DFT results

compound & space group & system & method & remark & result & measured \\
\hline
Rh$_{3}$Zn$_{2}$Bi & P$\bar{3}$m1 & - & HSE06 & - & DOS near E$_{F}$ (about ±0.2 eV) 0.323 states/eV per atom & - \\
Ta$_{2}$Mo$_{5}$ & R$\bar{3}$m & - & AM05 & - & DOS near E$_{F}$ (about ±0.2 eV) 0.459 states/eV per atom & - \\
TiWMoCo & Imm2 & +0.5% uniaxial deformation along [010] & HSE06 & - & DOS near E$_{F}$ (about ±0.2 eV) 0.566 states/eV per atom; spin polarization ratio near the Fermi energy 29.32 %; highest spin magnetic moment among all atomic sites 1.936 Bohr magnetons; E$_{strain}$ 0.268 meV per atom; longitudinal stress in uniaxial tension (+) or compression (−) 1.320 GPa & - \\
Fe$_{3}$Sn & P6$_{3}$/mmc & -0.5% uniaxial deformation along [1$\bar{1}$00] & r2SCAN & - & DOS near E$_{F}$ (about ±0.2 eV) 0.524 states/eV per atom; spin polarization ratio near the Fermi energy -30.14 %; highest spin magnetic moment among all atomic sites 2.611 Bohr magnetons & unstrained Fe3Sn (P63/mmc): ordered moment = 2.27 μB (single crystal, for Fe, 2 K, SQUID saturation magnetisation per Fe) \\
Zr$_{3}$TiNb$_{2}$Ge$_{4}$ & Amm2 & sheared by +6.75% between the [001] and [010] axes & LDA & - & DOS near E$_{F}$ (about ±0.2 eV) 0.508 states/eV per atom & - \\
LaIrGa$_{2}$ & Cmcm & - & rev-vdW-DF2 & - & DOS near E$_{F}$ (about ±0.2 eV) 0.642 states/eV per atom & - \\
AlIn$_{2}$N$_{2}$P & P3m1 & - & TPSS & - & DOS near E$_{F}$ (about ±0.2 eV) 0.131 states/eV per atom & - \\
AcFeO$_{6}$Cl & P312 & - & rSCAN & doubtful: the average over energy may be far from the value at the Fermi level itself, and can even change the other way & DOS near E$_{F}$ (about ±0.2 eV) 0.250 states/eV per atom & - \\
K$_{4}$PtP$_{2}$ & R$\bar{3}$m & - & PBEsol & - & DOS near E$_{F}$ (about ±0.2 eV) 0.809 states/eV per atom & - \\
CoNi$_{5}$Cu$_{4}$ & P4/mmm & -2.4% uniaxial deformation along [100] & PBEsol & doubtful: the average over energy may be far from the value at the Fermi level itself, and can even change the other way & DOS near E$_{F}$ (about ±0.2 eV) 1.068 states/eV per atom & - \\
Sc$_{2}$SiSe & R$\bar{3}$m & -1.5% uniaxial deformation along [11$\bar{2}$0] & MS-PBEl & - & DOS near E$_{F}$ (about ±0.2 eV) 0.211 states/eV per atom; average band velocity magnitude at E$_{F}$ 5.296 10⁵ m/s & - \\
Nb$_{2}$Ni & Fmmm & - & TM & - & DOS near E$_{F}$ (about ±0.2 eV) 0.815 states/eV per atom; average band velocity magnitude at E$_{F}$ 4.256 10⁵ m/s & - \\
Fe2CoCuB4 & Imm2, No. 44 & uniaxially strained by -2.4% along [100], zero transverse strain & r2SCAN & - & DOS near E$_{F}$ (about ±0.2 eV) 0.410 states/eV per atom; spin polarization ratio near the Fermi energy -24.66 %; highest spin magnetic moment among all atomic sites 1.197 Bohr magnetons & - \\
HfZr$_{2}$N & Cmmm & - & LDA & - & DOS near E$_{F}$ (about ±0.2 eV) 0.518 states/eV per atom; average band velocity magnitude at E$_{F}$ 3.889 10⁵ m/s & - \\
NbMoCr$_{3}$C$_{2}$ & Cm & -2% uniaxial deformation along [001] & HSEsol & doubtful: the average over energy may be far from the value at the Fermi level itself, and can even change the other way & DOS near E$_{F}$ (about ±0.2 eV) 0.404 states/eV per atom & - \\
Hf3AuN & Pm-3m & -2% biaxial strain in the (110) plane & HSE06 & - & DOS near E$_{F}$ (about ±0.2 eV) 0.364 states/eV per atom & - \\
HfMn$_{2}$Zn$_{3}$ & P4/mmm & - & HSE06 & not the ground state & DOS near E$_{F}$ (about ±0.2 eV) 0.382 states/eV per atom; spin polarization ratio near the Fermi energy -3.23 %; shear modulus (VRH average) 45.10 GPa; E$_{Hill}$ 114.9 GPa; stiffness matrix element C11 112.7 GPa; stiffness matrix element C12 77.47 GPa & - \\
Mn$_{2}$Fe$_{5}$Pd & Imm2 & - & HISS & not the ground state; doubtful: the run may have ended in a false, metastable or unconverged electronic or spin state & DOS near E$_{F}$ (about ±0.2 eV) 0.362 states/eV per atom; spin polarization ratio near the Fermi energy -43.81 %; highest spin magnetic moment among all atomic sites 3.219 Bohr magnetons & - \\
La$_{4}$RhZn$_{3}$ & Pmm2 & - & PBEsol & - & DOS near E$_{F}$ (about ±0.2 eV) 0.951 states/eV per atom & - \\
Mo$_{2}$ZnN & P6$_{3}$/mmc & - & r2SCAN & - & DOS near E$_{F}$ (about ±0.2 eV) 0.357 states/eV per atom; shear modulus (VRH average) 91.01 GPa; E$_{Hill}$ 241.8 GPa; stiffness matrix element C11 337.0 GPa; stiffness matrix element C12 234.0 GPa; stiffness matrix element C13 142.1 GPa & - \\
WV$_{2}$C & Cmcm & - & r2SCAN & - & DOS near E$_{F}$ (about ±0.2 eV) 0.451 states/eV per atom & - \\
Pt$_{2}$CoAl$_{3}$ & P4/mmm & - & WC & - & DOS near E$_{F}$ (about ±0.2 eV) 0.620 states/eV per atom & - \\
Nb$_{3}$Au$_{2}$ & I4/mmm & -3% uniaxial deformation along [001] & r2SCAN & - & DOS near E$_{F}$ (about ±0.2 eV) 0.613 states/eV per atom; E$_{strain}$ 11.05 meV per atom; longitudinal stress in uniaxial tension (+) or compression (−) -6.697 GPa & - \\
MnIrO$_{4}$ & P2/m & - & LDA & - & DOS near E$_{F}$ (about ±0.2 eV) 0.505 states/eV per atom; spin polarization ratio near the Fermi energy 30.42 %; highest spin magnetic moment among all atomic sites 2.674 Bohr magnetons & - \\
TiWCo$_{6}$ & Fm$\bar{3}$m & - & WC & - & DOS near E$_{F}$ (about ±0.2 eV) 0.966 states/eV per atom & - \\
GaB$_{4}$N$_{2}$P$_{3}$ & R3m & - & vdW-DF & - & DOS near E$_{F}$ (about ±0.2 eV) 0.126 states/eV per atom & - \\
Sr$_{2}$Ti$_{2}$Sb$_{2}$OF$_{2}$ & I4/mmm & - & AM05 & - & DOS near E$_{F}$ (about ±0.2 eV) 0.417 states/eV per atom & - \\
NbW$_{2}$Co$_{4}$ & I4mm & in the NbW$_{2}$Mo$_{4}$ lattice & MS-PBEl & - & DOS near E$_{F}$ (about ±0.2 eV) 0.960 states/eV per atom; spin polarization ratio near the Fermi energy -2.24 %; highest spin magnetic moment among all atomic sites 2.034 Bohr magnetons & - \\
FeRh$_{2}$Al$_{3}$ & P4/mmm & sheared by +3.6% between the [100] and [001] axes & OFR2 & - & DOS near E$_{F}$ (about ±0.2 eV) 0.439 states/eV per atom; E$_{strain}$ 6.744 meV per atom; shearing stress 4.777 GPa & - \\
VMnNi$_{2}$ & I4/mmm & - & OFR2 & doubtful & DOS near E$_{F}$ (about ±0.2 eV) 0.626 states/eV per atom; average band velocity magnitude at E$_{F}$ 3.325 10⁵ m/s; spin polarization ratio near the Fermi energy -33.65 %; highest spin magnetic moment among all atomic sites 2.746 Bohr magnetons & - \\
Au$_{2}$Bi$_{3}$ & P6$_{3}$/mmc & - & LDA & - & DOS near E$_{F}$ (about ±0.2 eV) 0.449 states/eV per atom & - \\
ordered LaGe$_{0.25}$Si$_{0.75}$ & Pmm2 & - & MGGAC & - & DOS near E$_{F}$ (about ±0.2 eV) 0.814 states/eV per atom & - \\